Calculated properties

## orthorhombic FeCoPtNi (Pmmm, orthorhombic), -1.6% (001) biaxial strain
EAM (force field) results
average volume per atom: 11.6 Å3/atom

## hexagonal Ge2SiC (P-6m2, hexagonal), at a pressure of 0.5 GPa
LDA results
average volume per atom: 19.6 Å3/atom

## CuAu-ordered GaP0.5As0.5
PET-OMat-S (machine-learned potential) results
average volume per atom: 22.3 Å3/atom

## PbFCl-type SrFCl, +2.4% (001) biaxial strain
PBE results
average volume per atom: 21.0 Å3/atom
lab value: unstrained SrFCl (P4/nmm): volume 19.74 Å³/atom (diffraction)

## KCaWNbO6 (F-43m)
r2SCAN results
average volume per atom: 12.5 Å3/atom

## tetragonal AlTaO4 (aluminum orthotantalate) (I4_1md, tetragonal), -1.5% (001) biaxial strain
PET-OMat-S (machine-learned potential) results
average volume per atom: 10.4 Å3/atom
lab value: unstrained AlTaO4 (C2/m): volume 11.73 Å³/atom (diffraction)

## cubic perovskite lead metastannate
r2SCAN results
average volume per atom: 13.6 Å3/atom
lab value: PbSnO3 (Fd-3m): volume 15.39 Å³/atom (diffraction)

## hexagonal dilithium peroxide, +0.75% (0001) biaxial strain
PBEsol results
average volume per atom: 8.1 Å3/atom
lab value: unstrained LiO (P63/mmc): volume 8.47 Å³/atom (diffraction)

## IrAgGa6 (P-6m2)
PET-OMAD-S (machine-learned potential) results
average volume per atom: 17.0 Å3/atom

## rhombohedral Li2ZrTeO6 (R3, rhombohedral), -1.6% (0001) biaxial strain
SevenNet-0 (machine-learned potential) results
average volume per atom: 10.9 Å3/atom
lab value: unstrained Li2ZrTeO6 (R3): volume 10.69 Å³/atom (diffraction)

## Hf2GeTiO8 (P-42m)
MACE-MPA-0 (machine-learned potential) results
average volume per atom: 10.5 Å3/atom

## tetragonal Sr3ZnFe2O6 (P4/mmm, tetragonal)
PBEsol results
average volume per atom: 13.1 Å3/atom

## rhombohedral ReMn2AlO6 (R3, rhombohedral)
PBE+U results
average volume per atom: 10.7 Å3/atom

## orthorhombic ordered In0.5Ga0.5Se (I222, orthorhombic)
PET-MAD-S 1.6 (machine-learned potential) results
average volume per atom: 26.1 Å3/atom

## tetragonal LiYO2
MACE-MPA-0+D3(BJ) (machine-learned potential) results
average volume per atom: 12.4 Å3/atom
lab value: LiYO2 (P21/c): volume 12.87 Å³/atom (diffraction)

## TiAs (P63/mmc), -1.5% uniaxial strain along [1-100]
PBE results
average volume per atom: 17.4 Å3/atom

## Mn6O (P-31m)
PBEsol results
average volume per atom: 9.8 Å3/atom

## tetragonal SrNi2Ge2 (I4/mmm, tetragonal)
PBE results
average volume per atom: 18.2 Å3/atom

## rhombohedral KNbO3 (potassium metaniobate) (R-3, rhombohedral)
PBE results
average volume per atom: 15.7 Å3/atom
lab value: KNbO3 (P4mm): volume 12.98 Å³/atom (diffraction)

## cubic Li2AuGa (F-43m, cubic)
PW91 results
average volume per atom: 15.2 Å3/atom
lab value: volume 14.81 Å³/atom (diffraction)

## beta-tridymite silicon(IV) oxide
non-SCC DFTB (tight binding) results
average volume per atom: 16.2 Å3/atom
lab value: volume 15.23 Å³/atom (diffraction)

## B2 NiAl (Pm-3m)
rev-vdW-DF2 results
average volume per atom: 11.9 Å3/atom
lab value: volume 11.96 Å³/atom (diffraction)

## trigonal InBiS2 (P3m1, trigonal), at a pressure of 3 GPa
rev-vdW-DF2 results
remark: doubtful
average volume per atom: 29.6 Å3/atom

## rhombohedral AlCu (R-3m, rhombohedral), +0.5% (10-10) biaxial strain
CHGNet 0.3.0 (machine-learned potential) results
average volume per atom: 14.0 Å3/atom
lab value: unstrained AlCu (C2/m): volume 14.03 Å³/atom (diffraction)

## hexagonal zinc telluride (P6_3mc, hexagonal)
Stillinger-Weber (force field) results
average volume per atom: 28.4 Å3/atom
lab value: volume 27.59 Å³/atom (diffraction)

## cubic NiP3 (nickel triphosphide) (Im-3, cubic)
SevenNet-l3i5 (machine-learned potential) results
average volume per atom: 14.9 Å3/atom
lab value: volume 14.92 Å³/atom (diffraction)

## Y3GaO6 (R3)
MACE-MPA-0+D3(BJ) (machine-learned potential) results
average volume per atom: 13.3 Å3/atom

## orthorhombic ordered WS1.5Te0.5 (Imm2, orthorhombic)
PBE+D3(BJ) results
average volume per atom: 19.2 Å3/atom

## monoclinic Zr2N2O (P2_1/m, monoclinic), initial space group P-1
r2SCAN results
average volume per atom: 12.8 Å3/atom

## monoclinic Si5C3Ge2 (Cm, monoclinic), +2.4% [001] uniaxial strain
PBEsol results
average volume per atom: 13.9 Å3/atom

## CoF3 (R-3c)
PBE results
remark: doubtful
average volume per atom: 11.9 Å3/atom
lab value: volume 12.09 Å³/atom (diffraction)

## ZrCoBi (F-43m), +0.75% uniaxial strain along [110]
LDA results
average volume per atom: 19.0 Å3/atom